Sc₃Cl₄ (space group P2₁/m) | r2SCAN meta-GGA (remark: the magnetic order is undecided) | net spin moment 0.14 μB per atom
CuSc₂S₃Cl (space group R3̄m) | r²SCAN+D3 | formation energy per atom -1.82 eV/atom
Ni(NH3)2Br2 (space group Imm2) | r²SCAN+rVV10 | formation energy per atom -0.54 eV/atom
LuMn₂B₂ (space group I4/mmm) | DFT (PBE) | formation energy per atom -0.42 eV/atom
MgPtIn₂ (space group Cmcm) | r2SCAN meta-GGA | bulk elastic modulus 89 GPa
KRhF₇ (space group R3) | r2SCAN meta-GGA | ρ 3.35 g/cm3 | E_hull (compound itself excluded from the hull) 66 meV per atom | cohesive energy 3.16 eV/atom
Cs₂PdF₆ (space group Fm3̄m) | r²SCAN+rVV10 | net spin moment 0.00 μB per atom
HgCdS₂ (space group P3m1) | HSE06 hybrid DFT | calculated electronic band gap 1.18 eV
V5OF8 (space group Immm) | r²SCAN+U (remark: the magnetic order is undecided) | net spin moment 0.21 μB per atom
Fe₂RhSn (space group F4̄3m) | DFT (PBE) | max. atomic moment 2.93 Bohr magnetons | saturation magnetization 1.04 T | Fermi-level spin polarization magnitude 13 % | energy of the lowest non-ferromagnetic order relative to the ferromagnetic state 60 meV per magnetic atom
U₄CrSi₃ (space group I4/mcm), NM calculation | r2SCAN meta-GGA | ρ 12.53 g/cm3 | cohesive energy 5.15 eV/atom | total density of states (TDOS) at E_F 1.881 per eV per atom
strontium difluoride (space group P6̄2m) | r²SCAN0 | calculated lowest direct bandgap 10.37 eV | ρ 4.84 g/cm3 | E_hull (compound itself excluded from the hull) 37 meV per atom; vs lab value: SrF2 (Fm-3m): density = 4.24 g/cm³ (293 K)
Th3P4-type Sm₃Te₄ | r2SCAN meta-GGA | V/N 30.3 Å³ per atom
Ba₃MoB₂O₉ (space group P1) | DFT (PBE) | V/N 17.1 Å³ per atom
PdInSn (space group F4̄3m) | r2SCAN meta-GGA | bulk elastic modulus 90 GPa
RaBa(CO3)2 (space group R3m) | r2SCAN meta-GGA | ρ 5.13 g/cm3 | E_hull (compound itself excluded from the hull) 20 meV per atom | cohesive energy 5.98 eV/atom
Hf₃Pb (space group Pm3̄m) | r2SCAN meta-GGA | bulk elastic modulus 112 GPa
Li₄NiFe₃O₈ (space group C2/m) | r2SCAN meta-GGA | ρ 4.46 g/cm3 | cohesive energy 4.76 eV/atom
Li₃Ni₂H₁₀ (space group Fmmm) | r2SCAN meta-GGA | net Bader charge of hydrogen -0.34 e
Cs₂CdPdF₆ (space group Fm3̄m) | r²SCAN+rVV10 | max. atomic moment 1.40 Bohr magnetons | saturation magnetization 0.00 T | energy of the lowest non-ferromagnetic order relative to the ferromagnetic state -21 meV per magnetic atom
NaAcSe₂ (space group P6₃mc) | an optimally tuned hybrid with spin-orbit coupling | calculated electronic band gap 3.90 eV
tellurium(II) iodide (space group P2₁/c) | r²SCAN+rVV10 | net spin moment 0.00 μB per atom
Na2SrP4O12 (space group C2) | HSE06 hybrid DFT | formation energy per atom -2.45 eV/atom
NiAs-type molybdenum mononitride, NM calculation | r2SCAN meta-GGA | V/N 10.0 Å³ per atom; vs lab value: MoN (P63mc): volume = 10.01 Å³/atom (diffraction)